DFT results

Formula  Symmetry  System  Functional  Remark  Result  experimental value
2H-carborundum  No. 186  -  DFT-PBE  -  volume 10.5 Å³ per atom  volume 10.34 Å³/atom (diffraction)
ordered Sn0.25Si0.75  No. 115  +0.75% uniaxial strain along [110]  DFT-PBE  -  mean transverse normal strain -0.210 %  -
BiSbSeTe2  -  two-dimensional crystal, +2% biaxial strain in its plane  DFT-PBE  doubtful  valence band maximum below the vacuum level 5.39 eV  -
ordered Sn0.5Si0.5O2  No. 82  -  DFT-PBE  -  computed band gap Eg 3.55 eV  -
Ti3VSi4  Pmmm  +1.5% biaxial strain in the (010) plane  DFT-PBE  -  a 3.587 Å; unit cell dimension b 4.177 Å; c-axis lattice parameter 7.672 Å; calculated density 4.433 g cm⁻³; mean nearest-neighbor separation 2.613 Å; shortest V nearest-neighbour distance 2.597 Å  -
cubic silver tantalate  -  -  HSE06@PBE  -  computed band gap Eg 3.41 eV  -
platinum(IV) oxide (PtO2)  -  two-dimensional crystal  rSCAN  -  computed lowest direct bandgap 2.526 eV  -
PbZnSSe  P3m1  -  vdW-DF2  -  harmonic average of the effective mass of holes over crystal directions 0.675 m₀  -
ordered Sn0.2Si0.8C  No. 44  -  DFT-PBE  -  computed lowest direct bandgap 1.023 eV  -
ordered InP0.75As0.25  No. 8  -  PET-OMat-S (machine-learned potential)  without LO-TO splitting  highest Γ-point phonon frequency 311 cm⁻¹  -
molybdenum(IV) telluride (MoTe2)  -  two-dimensional crystal  HSE06@PBE  -  computed band gap Eg 1.67 eV  -
Zr2GeSiO8  No. 35  -  DFT-PBEsol  -  E_form -2.73 eV/atom  -
MnSr2S4  No. 139  +1.2% biaxial strain in the (001) plane  PET-OMat-S (machine-learned potential)  -  energy difference ΔE with respect to the unstrained lattice 1.741 meV/atom; mean in-plane normal stress in the tension-positive convention 1.000 GPa  -
BST 50/50 (BaSrTi2O6)  No. 225  +0.75% uniaxial strain along [111]  DFT-PBEsol  -  electron effective mass m* 0.56 m₀  -
hcp aluminium  -  -  revPBE  -  volume 16.5 Å³ per atom  Al (Fm-3m): volume 16.41 Å³/atom (diffraction)
In3PAs2  No. 44  -  DFT-r2SCAN  -  longitudinal sound velocity vl (polycrystalline) 4.394 km/s; isotropic aggregate VS 2.410 km/s; Debye temperature from elastic constants 264.8 K  -